Calculated properties

Sc3O4Br (space group P4/mmm), on the lattice of Lu3O4Br by MACE-MPA-0 (machine-learned potential) → elastic constant C11 185.2 GPa, elastic constant C12 66.13 GPa, elastic constant C13 -8.19 GPa, elastic constant C33 104.7 GPa, elastic constant C44 -33.75 GPa
MgTiPt6 (space group P4/mmm, no. 123) by rMS-RPBEl → density of states within about 0.2 eV of the Fermi level 0.638 states/eV per atom
Ba5Ga5Cd (space group P-6m2, no. 187) by PET-OMAD-S (machine-learned potential) → bulk modulus 26 GPa
NiAg3 (space group P6_3/mmc, no. 194) by DFT-r2SCAN → volume 15.6 Å³/atom
CuAlSnSe4 (space group I-4) by r²SCAN0 → onset of strong absorption (10 per μm) 3.121 eV, reflectance at 589 nm 21.29 %, refractive index at 589 nm 2.713, extinction coefficient at 589 nm 0.000, refractive index at 193 nm 2.634, extinction coefficient at 193 nm 1.438
YOs3B2 (space group P6/mmm, no. 191) by BEEF-vdW → volume 13.5 Å³/atom
In2Se5 (space group Cc, no. 9), uniaxial strain ε = -3% along [100] by HSE06+D3(BJ) → calculated band gap 1.99 eV
Sr2NiPtO6 (space group P-3m1, no. 164), at the lattice parameters of Ba2NiPtO6 by WC → calculated smallest direct gap 1.179 eV
Rb2PdNiH6 (space group P-3m1, no. 164), at the lattice parameters of K2PdNiH6 by DFT-HSE06 → bulk modulus 36 GPa
NiAs-type NbS, uniaxial strain ε = -0.75% along [11-20] by MACE-MPA-0 (machine-learned potential) → volume 15.7 Å³/atom; vs experiment: unstrained NbS (P63/mmc): volume 15.42 Å³/atom (diffraction)
Mo2Al2C (space group P6_3/mmc, no. 194) by BEEF-vdW → energy of formation -0.15 eV/atom
double perovskite Cs2NaYbCl6, -2.4% (001) biaxial strain by SOGGA11-X (remark: 4f levels left out) → calculated smallest direct gap 8.521 eV
Cs2Ca2H2Cl3F (space group Cmcm, no. 63) by DFT (LDA) (remark: doubtful: it includes the strain energy of another functional's geometry) → energy of formation -2.01 eV/atom
CrMnAs2 (space group Pmn2_1, no. 31), +1% (100) biaxial strain by DFT-HSE06 (remark: doubtful: it relaxed to a cell whose proportions differ from the given one's by over 8%) → density of states within about 0.2 eV of the Fermi level 0.247 states/eV per atom, spin polarisation near the Fermi level 90.02 %, largest spin moment on one atom 4.171 μB, energy relative to the unstrained cell 1.742 meV/atom, mean in-plane stress, positive in tension 1.523 GPa
Pb2Hf7O16 (space group R-3, no. 148) by DFT-PBEsol → mean electron mass 0.78 m_e
chalcopyrite AgGaS2 by evGW0@r²SCAN → calculated smallest direct gap 2.404 eV; vs experiment: band gap 2.67 eV
Cd3Hg2ZnTe6 (space group P3m1, no. 156), +2.4% (0001) biaxial strain by Stillinger-Weber (force field) → energy relative to the unstrained cell 9.258 meV/atom, mean in-plane stress, positive in tension 1.842 GPa
Y3NbO7 (space group Pnma, no. 62) by MACE-MPA-0+D3(BJ) (machine-learned potential) → energy of formation -3.51 eV/atom
ZrSnSSe3 (space group Cm) by r²SCAN+rVV10 → density 5.173 g/cm³, mean distance to the nearest neighbour 2.624 Å, lattice constant a 13.96 Å, lattice constant b 3.765 Å, lattice constant c 6.603 Å, β of the conventional cell 117.6 °
GaTaO4 (space group Immm, no. 71) by DFT-PBEsol → static permittivity 43.0
tetragonal W5Si3, +1.6% (110) biaxial strain by r²SCAN+SOC → density of states within about 0.4 eV of the Fermi level 0.563 states/eV per atom
SrCaIrGaO6 (space group Cm, no. 8) by DFT-r2SCAN → shortest distance from Sr to its first shell of neighbours 2.433 Å, longest distance from Sr to its first shell of neighbours 2.569 Å
H2CdF4 (space group C2/m, no. 12), at 5 GPa by DFT-r2SCAN → mean electron mass 0.49 m_e
CdHfO3 (space group R-3, no. 148), at the lattice parameters of CaHfO3 by DFT-PBEsol → bulk modulus 141 GPa
SiCl4 (space group I-43m) by HSE06+D3 → calculated band gap 7.23 eV
Li6PO5Br (space group F-43m), +1.5% biaxial strain in the (001) plane, other dimensions held by DFT-PBEsol → calculated smallest direct gap 5.115 eV
Ba6Mo3O14 (space group P3, no. 143) by SevenNet-l3i5 (machine-learned potential) → lowest optical phonon at the zone centre (negative if imaginary) 48.49 cm⁻¹
SrPbO2 (space group P-3m1, no. 164) by DFT (LDA) (remark: doubtful: it includes the strain energy of another functional's geometry) → energy of formation -2.06 eV/atom
Ta4Ga3Al (space group Pmm2) by MS-B86bl → volume 16.3 Å³/atom
In3Ga2Sb5 (space group I-4m2, no. 119) by DFT-PBEsol → energy of formation -0.08 eV/atom
MnPt2Ni3 (space group Pmmm, no. 47), at 12 GPa by DFT-PBEsol → lattice constant a 2.631 Å, lattice constant b 3.429 Å, lattice constant c 7.791 Å, density 14.68 g/cm³, mean distance to the nearest neighbour 2.479 Å, shortest distance from Ni to its first shell of neighbours 2.391 Å
WSnO4 (space group Pnna), +2.4% shear strain between [010] and [001] by DFT-r2SCAN (remark: doubtful: the differences between the cells may be largely numerical noise or rounding) → calculated smallest direct gap 1.372 eV; vs experiment: unstrained WSnO4 (β, P213): band gap 2.7 eV (approximate)